DFT results

[r²SCAN+rVV10] Cr2PSi [No. 187]: calculated energy band gap = 0.00 eV
[revTPSS] ordered W0.5Mo0.5O3, atomically thin sheet, ε_biax = +1.5% in plane: calculated smallest direct gap = 2.454 eV
[vdW-DF-cx] ordered PbS0.5Se0.5, atomically thin sheet, ε_biax = +1% in plane (remark: doubtful): IP = 4.49 eV
[DFT (PBEsol)] RbSn2Sb3O12 [R-3]: atomic volume = 16.6 Å^3/atom
[DFT (r2SCAN)] AsIn5N2Sb2 [No. 5] (remark: doubtful): electronic density of states near the Fermi level (within about 0.2 eV) = 0.014 states/eV per atom
[Stillinger-Weber (force field)] ordered Hg0.5Zn0.5Se [No. 186], 50% unlike-species pairs, P3m1 ordering: atomic volume = 25.3 Å^3/atom
[DFT (PBE)] bismuth scandium oxide (BiScO3) [No. 167]: lowest zone-centre optic mode frequency (negative when imaginary) = -141.9 cm-1
[DFT (PBEsol)] AlInO3 [No. 160], ε_biax = -2% in the (11-20) plane (remark: doubtful): maximum first-shell Al–neighbour separation r_max = 1.882 Å
[DFT (PBE)] Y2Al3BN6 [P3m1]: E_f = -0.95 eV atom⁻¹
[HSE03] ScGaAl2O6 [R3]: calculated energy band gap = 6.28 eV
[HSE06@PBE] WMoS2Se2 [Pm], -1.5% biaxial strain in the (001) plane: calculated energy band gap = 1.24 eV; vs expt.: WMoS2Se2 (alloy, P63/mmc): optical gap 1.74 eV (nanostructure, UV-Vis absorbance)
[DFT (PBEsol)] ordered Sc0.25Ga0.25Al0.5N [No. 111] (remark: without LO-TO splitting): highest-frequency Γ mode without LO–TO splitting = 700 cm-1
[PET-OMAD-S (machine-learned potential)] ordered Mg0.4Zn0.6O [No. 44], -2.25% biaxial strain in (001), no Poisson relaxation: strain-induced change in total energy = 11.02 meV/atom, average of the two in-plane principal stresses (tension taken as positive) = -6.938 GPa
[WC] Hg2MnPb2 [No. 69]: net magnetization = 0.54 μB/atom
[DFT (PBEsol)] InAlSb2 [Pmc21]: density = 5.062 g/cc, average nearest-neighbor distance = 2.698 Å, a = 4.461 Å, cell length b = 7.713 Å, c-axis lattice parameter = 7.348 Å, ⟨d⟩ from the Sb site to its 4 NNs = 2.740 Å
[DFT (PBEsol)] HfNbSe4, atomically thin sheet, uniaxially strained in-plane by +1%, normal to a shortest lattice vector: a = 3.542 Å, cell length b = 6.236 Å, average nearest-neighbor distance = 2.610 Å, separation of the outermost nuclei along the surface normal = 3.254 Å, min. Nb–1NN distance = 2.604 Å, maximum first-shell Nb–neighbour separation r_max = 2.606 Å
[DFT (LDA)] ordered W0.5Mo0.5SeTe [No. 156], under 1.5 GPa pressure: effective mass of electrons = 0.43 m_e
[DFT (PBE)] In4Ga3BN8 [Pm]: atomic volume = 13.0 Å^3/atom
[DFT (PBE)] copper dichloride (CuCl2), atomically thin sheet, uniaxially strained in-plane by +3%, normal to a shortest lattice vector, remaining dimensions unchanged: average nearest-neighbor distance = 2.276 Å, separation of the outermost nuclei along the surface normal = 2.753 Å, min. Cu–1NN distance = 2.276 Å, maximum first-shell Cu–neighbour separation r_max = 2.276 Å
[SevenNet-l3i5 (machine-learned potential)] Sc2GaAlO6 [P-6m2], -0.75% uniaxial strain along [1-100]: strain-induced change in total energy = 0.372 meV/atom, uniaxial stress σ (positive in tension) = -1.447 GPa
[r²SCAN+D3(BJ)] ditantalum pentoxide (Ta2O5) [No. 59], ε_biax = -1.5% in the (100) plane: harmonic mean of the directional hole effective masses = 2.134 m_e
[DFT (LDA)] ordered AlP0.5As0.5 [No. 160]: calculated energy band gap = 1.26 eV
[DFT (PBE)] CoIrPtRuSi8 [No. 25], ε_biax = +1.2% in the (001) plane: atomic volume = 15.0 Å^3/atom
[HSE06@PBE] potassium yttrium tetrafluoride (KYF4) [No. 166]: calculated energy band gap = 9.23 eV